## Ag2HgGeTe3S (Cm)
HSE06 hybrid DFT results
calculated band gap: 0.7 eV

## tetragonal Pt₈Co (No. 139)
r2SCAN meta-GGA results
remark: doubtful: two programs disagree under PBEsol
net magnetic moment μ: 0.4 Bohr magnetons per atom

## L12 HfPt3 (Pm-3m)
HSE06 hybrid DFT results
minimum optical phonon frequency ω_min at the Γ point (imaginary modes negative): 114.4 cm⁻¹

## orthorhombic Al₂InNiIr₂Ti₃ (No. 38)
optPBE-vdW results
ΔHf: -0.7 eV per atom

## cubic Ga₄Mn (No. 229), at 2 gigapascals
DFT (PBEsol) results
cell volume per atom: 16 Å³/atom

## hexagonal ZrSiC₂ (No. 186)
DFT (PBEsol) results
minimum optical phonon frequency ω_min at the Γ point (imaginary modes negative): 42.51 cm⁻¹

## TaO (R-3m), at 8 GPa
SCAN results
calculated band gap: 0.0 eV

## RhRu (Pm-3m), on the lattice of RhAl
MACE-MPA-0 (machine-learned potential) results
remark: without LO-TO splitting
maximum zone-center phonon frequency (no LO-TO splitting): 193 cm⁻¹

## monoclinic SnAg₅ (No. 5)
DFT-LDA results
remark: doubtful: it includes the strain energy of another functional's geometry
ΔHf: 0.0 eV per atom

## VCu3 (I4/mmm), on the lattice of VNi3
HSE06 hybrid DFT results
net magnetic moment μ: 0.6 Bohr magnetons per atom

## tetragonal AlAg₈ (No. 139), +3% (110) biaxial strain, out-of-plane dimension fixed
DFT (PBEsol) results
remark: without LO-TO splitting
maximum zone-center phonon frequency (no LO-TO splitting): 177 cm⁻¹

## CaInSCl (R3m)
DFT-LDA results
calculated band gap: 2.0 eV

## rhombohedral AuRuF₆ (No. 148)
r2SCAN meta-GGA results
remark: not the ground state
effective mass of electrons: 2.70 m_e

## triclinic GaAl₃Te₆ (No. 1)
r2SCAN meta-GGA results
remark: doubtful
mean electronic dielectric constant ε∞: 7.442
static refractive index n(0) averaged over directions: 2.728

## orthorhombic Li₃BrI₂ (No. 44)
r2SCAN meta-GGA results
cell parameter a: 4.413 Å
unit-cell edge length b: 13.24 Å
lattice parameter c: 6.185 Å
ρ: 3.257 g/cc
average nearest-neighbor distance: 2.619 Å
avg. distance from I to its 4 NNs: 2.768 Å

## SrCa3S4 (Cmmm)
DFT (PBEsol) results
cell volume per atom: 23 Å³/atom

## trigonal Al₄In₂AsSb₅ (No. 156)
PET-OMat-S (machine-learned potential) results
ΔHf: -0.1 eV per atom

## monoclinic SnGe₂Se₆ (No. 15)
OFR2 results
remark: doubtful: it includes the strain energy of another functional's geometry
ΔHf: -0.2 eV per atom

## trigonal CdBeSSe (No. 156)
MACE-MPA-0 (machine-learned potential) results
cell volume per atom: 21 Å³/atom

## trigonal Ga₂NbZr₃C₂ (No. 156)
r2SCAN meta-GGA results
e-ph resistivity at room temperature (I ∥ ab): 42.59 micro-ohm cm
c-axis ρe-ph at room temperature: 64.19 micro-ohm cm
electron-phonon mass enhancement parameter λ: 0.453
electron mean free path at room temperature: 5.091 nm

## orthorhombic Mg₃SSe₂ (No. 71)
MVS results
calculated band gap: 3.1 eV

## rhombohedral BaSbO₃ (No. 148), -2.25% (112̄0) biaxial strain, out-of-plane dimension fixed
SevenNet-0 (machine-learned potential) results
remark: without LO-TO splitting
maximum zone-center phonon frequency (no LO-TO splitting): 479 cm⁻¹
experimental value: unstrained BaSbO3 (breathing-distorted cubic perovskite, Fm-3m): highest zone-centre phonon 672 cm⁻¹ (powder, Raman scattering)

## ferroelectric orthorhombic HfO₂
r2SCAN meta-GGA results
cell volume per atom: 11 Å³/atom
experimental value: HfO2 (P21/c): volume 11.53 Å³/atom (diffraction)

## monoclinic W₃NiB₄ (No. 8), +1.8% [100]/[010] shear strain
MACE-MPA-0 (machine-learned potential) results
remark: without LO-TO splitting
maximum zone-center phonon frequency (no LO-TO splitting): 570 cm⁻¹

## orthorhombic VMo₂ZrSi₄ (No. 25)
DFT (PBEsol) results
elastic-constant Debye temperature TD: 417.5 K

## tetragonal Al₂InScN₄ (No. 82)
PET-OMAD-S (machine-learned potential) results
cell volume per atom: 12 Å³/atom

## rhombohedral LiNiBa₂ (No. 160)
rVV10+SOC results
density of states N(E) averaged over approximately EF ± 0.2 eV: 1.029 states/eV per atom

## tetragonal CrMgO₄ (No. 141)
HSE06 hybrid DFT results
effective mass of electrons: 1.46 m_e

## orthorhombic In₃Cr₂NbHf₆ (No. 65)
MS0 results
ΔHf: -0.1 eV per atom

## trigonal Zn₅Cd₃S₆Se₂ (No. 156)
Stillinger-Weber (force field) results
cell volume per atom: 22 Å³/atom

## orthorhombic InScS₃ (No. 36)
SCAN+rVV10 results
calculated smallest direct gap: 2.118 eV

## BaTiIrGa (F-43m)
DFT (PBEsol) results
remark: doubtful: the cell is unstable against strain in DFT
c11: 130.4 GPa
c12: 90.87 GPa
c44: -60.08 GPa